First-principles data

| Formula | Space group | Case | Theory | Remark | Volume [Å^3/atom] | measured |
|---|---|---|---|---|---|---|
| HfZrB | P21/m | P21/m order with 54% unlike pairs | PET-OMAD-S (machine-learned potential) | - | 16.2 | - |
| FeCu3C6N6 | P-31m | (11-20) plane strained biaxially by -1% | PET-OMat-S (machine-learned potential) | - | 17.4 | - |
| In2Ga5P7 | R3m | +3% uniaxial strain parallel to [0001] | DFT-r2SCAN | - | 22.2 | - |
| Zr3Se2 | I4/mmm | external pressure of 4.5 GPa | r2SCAN+D3(BJ)-ATM | - | 20.4 | - |
| LaY5As6 | C2/m | - | PET-MAD-S 1.6 (machine-learned potential) | - | 25.4 | - |
| Pd6Ni2AuSn3 | C2/m | - | MACE-MPA-0 (machine-learned potential) | - | 16.1 | - |
| Sr2MgSn3 | Cm | - | DFT-r2SCAN | - | 30.6 | - |
| MnVSe3 | P21/m | (001) plane strained biaxially by +0.75% | rVV10 | - | 20.4 | - |
| ZrInAl2 | P4/mmm | - | DFT (LDA) | - | 18.0 | - |
| CCl3F3Ge | C2/m | - | rVV10 | - | 21.1 | - |
| Tl2SeCl4Br2 | I4/mmm | (001) plane strained biaxially by -1.5% | DFT-r2SCAN | - | 28.1 | - |
| Cd3Be2Se4Te | R3m | +2% uniaxial strain parallel to [0001] | PET-OMat-S (machine-learned potential) | - | 26.0 | - |
| C3H9ClSi | P21/m | at 2 GPa | r2SCAN+D3(BJ) | - | 9.3 | C3H9ClSi (P21/m) at ambient pressure: volume 11.72 Å³/atom (157 K, diffraction) |
| RhCu | I41/amd | - | DFT-PBEsol | - | 12.7 | - |
| SrAg2SiTe4 | I222 | - | DFT-PBEsol | - | 29.2 | - |
| Pt6Cu2Zn | Fmmm | - | PET-OMat-S (machine-learned potential) | - | 14.6 | - |
| MgCdSi2As4 | Aem2 | - | DFT-PBEsol | - | 23.8 | - |
| NbPt5Cu2 | I4/mmm | - | DFT-PBEsol | - | 14.3 | - |
| C3H20N4O10 | Fmm2 | - | rVV10 | - | 8.0 | volume 8.10 Å³/atom (diffraction) |
| BaPdRhGe2 | F222 | external pressure of 1 GPa | PET-OMat-S (machine-learned potential) | doubtful: it relaxed to a cell whose proportions differ from the given one's by over 8% | 22.0 | - |
| CoIn6 | P4/mmm | -1% uniaxial strain parallel to [100] | DFT-PBEsol | - | 22.5 | - |
| LaInZnTe3 | Cmcm | - | DFT-r2SCAN | - | 34.5 | - |
| C12H8N4O2 | C2/m | - | SevenNet-l3i5+D3(BJ) (machine-learned potential) | - | 9.8 | volume 9.90 Å³/atom (173 K, diffraction) |
| C13H12N2O2 | P-1 | (001) plane strained biaxially by +2.4% | HSE06+D3 | - | 9.8 | unstrained C13H12N2O2 (P-1): volume 10.06 Å³/atom (298 K, diffraction) |